DFT results

r2SCAN+rVV10 gives Ta3Ir3Bi2 (Cm) an enthalpy of formation of -0.44 eV/atom.
DFT-r2SCAN predicts that trigonal CuSnW2 (P3, #143) has an enthalpy of formation of 0.07 eV/atom.
DFT-r2SCAN predicts that orthorhombic Ca2GaLaS5 (Pnma, #62) has an enthalpy of formation of -1.96 eV/atom.
r2SCAN+rVV10 predicts that triclinic NiSO3·5H2O (P1, #1) has an enthalpy of formation of -1.11 eV/atom.
DFT-r2SCAN gives MgInO2 (Immm) an enthalpy of formation of -2.10 eV/atom.
DFT-r2SCAN gives WN2 (P42nm) (no spin) an enthalpy of formation of -0.34 eV/atom.
r2SCAN+rVV10 predicts that rhombohedral CsF13Zr3 (R-3m, #166) has an enthalpy of formation of -3.97 eV/atom.
DFT-r2SCAN predicts that monoclinic CuSiZr2 (C2/m, #12) has an enthalpy of formation of -0.59 eV/atom.
r2SCAN+rVV10 gives tetragonal Bi4Te5 (P4/mmm, #123) an enthalpy of formation of 0.00 eV/atom. Experiment gives Bi4Te5 (P-3m1) a formation enthalpy of -149.2 kJ/mol (powder, 298 K, EMF of concentration cells).
r2SCAN+rVV10 gives tetragonal Cl7PrZr (P4_2/mmc, #131) an enthalpy of formation of -2.29 eV/atom.
DFT-r2SCAN predicts that BiInO3 (C2/c) has an enthalpy of formation of -1.54 eV/atom.
DFT-r2SCAN gives cubic FeNi7 (Fm-3m, #225) an enthalpy of formation of -0.05 eV/atom.
DFT-r2SCAN gives tetragonal BeCd2O3 (P-42_1m, #113) an enthalpy of formation of -1.79 eV/atom.
DFT-r2SCAN gives wurtsalt ZnZrN2 (P3m1) an enthalpy of formation of -1.12 eV/atom.
DFT-r2SCAN gives Ta3Ni4Sn4 (I-42m) an enthalpy of formation of -0.18 eV/atom.
DFT-r2SCAN predicts that orthorhombic SSe2Th3 (Immm, #71) has an enthalpy of formation of -1.82 eV/atom.
r2SCAN+U predicts that tetragonal Mn4O10Si (P4_2/mnm, #136) has an enthalpy of formation of -2.06 eV/atom.
r2SCAN+rVV10 gives hexagonal NiRh2Sb3 (P6_3/mcm, #193) an enthalpy of formation of -0.41 eV/atom.
DFT-r2SCAN gives rhombohedral B2O6ScY (R-3, #148) an enthalpy of formation of -3.31 eV/atom.
r2SCAN+rVV10 gives trigonal In2Se5Si (P-3m1, #164) an enthalpy of formation of -0.35 eV/atom.
r2SCAN+U predicts that hexagonal MoNiO3 (P6_322, #182) has an enthalpy of formation of -1.59 eV/atom.
DFT-r2SCAN gives tetragonal AsFe8S7 (P4mm, #99) an enthalpy of formation of -0.45 eV/atom.
DFT-r2SCAN predicts that tetragonal Fe3Si5 (I4/mcm, #140) has an enthalpy of formation of 0.21 eV/atom.
DFT-r2SCAN predicts that monoclinic B6Mg3O14Zr (Cm, #8) has an enthalpy of formation of -2.87 eV/atom.